rhombohedral ZrSiC₂ (R3m, #160); DFT (PBEsol); hole eff. mass (directional harmonic avg.) 0.790 mₑ
orthorhombic ordered Zr₀.₅Hf₀.₅GeS₄ (Immm, #71); DFT (PBEsol); average DOS within approximately ±0.4 eV of the Fermi level 0.233 states/eV per atom
orthorhombic AlB₅P₆ (Amm2, #38); GFN1-xTB (tight binding); calculated E_g 0.0 eV
BaCaNb2O6 (Amm2); DFT (PBEsol); volume per atom 13 Å^3/atom
monoclinic Mg₃N₂O₈ (P2₁/c, #14); DFT (PBE); shear modulus (VRH average) 41.98 GPa; Young's modulus (Voigt–Reuss–Hill average) 104.8 GPa; Poisson's ratio from the Hill-averaged bulk and shear moduli 0.249; longitudinal sound velocity v_l (polycrystalline) 6.848 km/s; aggregate shear-wave velocity V_S 3.961 km/s
cubic ordered Ba₀.₅Sr₀.₅HfO₃ (Fm3̄m, #225); DFT (PBEsol); mass density 7.918 g cm⁻³; average nearest-neighbor distance 2.243 Å; lattice constant a 8.285 Å; average of the 6 shortest interatomic distances from the Hf site 2.071 Å
triclinic CuFeRh₂F₁₂ (P1̄, #2); AM05; largest atomic spin magnetic moment 4.002 Bohr magnetons
trigonal ordered VW₀.₅Mo₀.₅S₄ (P3m1, #156); DFT (LDA); calculated E_g 0.0 eV
monoclinic Cu₂Cd₃Sn₃O₈ (C2, #5); SevenNet-0+D3(BJ) (machine-learned potential) (remark: doubtful: it relaxed to a cell whose proportions differ from the given one's by over 8%); volume per atom 15 Å^3/atom
orthorhombic TlCoHfF₇ (Cmcm, #63); PBE+U; largest atomic spin magnetic moment 2.810 Bohr magnetons
tetragonal TaVSe₅ (I4mm, #107); DFT (PBEsol); lattice constant a 6.574 Å; unit cell dimension c 11.72 Å; mass density 4.109 g cm⁻³; average nearest-neighbor distance 2.333 Å; shortest center-to-vertex distance in the V coordination polyhedron 2.284 Å; longest V–neighbour distance in the first coordination sphere 2.350 Å
LaAlTa2S8 (Cm), -2% biaxial strain in the (001) plane; DFT (PBE); E_strained − E_unstrained 5.896 meV atom⁻¹; mean in-plane stress σ_∥ (positive = tensile) -1.952 GPa
Cu3Zn (Pmmm); DFT (PBE); average DOS within approximately ±0.2 eV of the Fermi level 0.298 states/eV per atom; mean Fermi speed 9.516 10⁵ m/s
In8TeSSe6 (Cm); PBE+D3(BJ); hole eff. mass (directional harmonic avg.) 0.111 mₑ
rhombohedral Ag₃CuBr₄ (R3̄m, #166); PET-OMAD-S (machine-learned potential) (remark: without LO-TO splitting); highest Γ-point phonon frequency 144 cm⁻¹
trigonal ordered In₀.₇₅Ga₀.₁₂₅Al₀.₁₂₅N (P3m1, #156), (0001)-plane biaxial strain: +1.5%; DFT (LDA); calculated minimum direct band gap 0.444 eV
orthorhombic sodium bromide (NaBr) (Cmcm, #63); DFT (r2SCAN); volume per atom 28 Å^3/atom [expt.: NaBr (Fm-3m): volume 26.65 Å³/atom (305 K, diffraction)]
trigonal Ga₃PAsSb (P3m1, #156), with the lattice vectors of In₃PAsSb; DFT (LDA); bulk modulus K 21 GPa
WSSe, atomically thin sheet, biaxial strain ε_∥ = +1.6%; PBEsol+SOC; effective mass of electrons 0.38 mₑ
In2Al3P5 (Imm2), -2% biaxial strain in the (100) plane; DFT (PBEsol) (remark: doubtful); one-third of the trace of the high-frequency dielectric tensor 9.219
orthorhombic AsSbSeTe₂ (Imm2, #44); PET-MAD-S 1.6 (machine-learned potential) (remark: without LO-TO splitting); highest Γ-point phonon frequency 181 cm⁻¹
monoclinic Hf₃CN₂ (C2/m, #12); DFT (r2SCAN); mass density 13.49 g cm⁻³; average nearest-neighbor distance 2.254 Å; lattice constant a 10.19 Å; unit-cell parameter b 4.543 Å; unit cell dimension c 6.451 Å; interaxial angle β in the conventional cell 108.3 °
TaSiCSn (Pmm2), at 7.5 GPa; DFT (r2SCAN); volume per atom 16 Å^3/atom
tetragonal Cd₂HfSnO₆ (I4/m, #87); HSE06@PBE; calculated minimum direct band gap 2.451 eV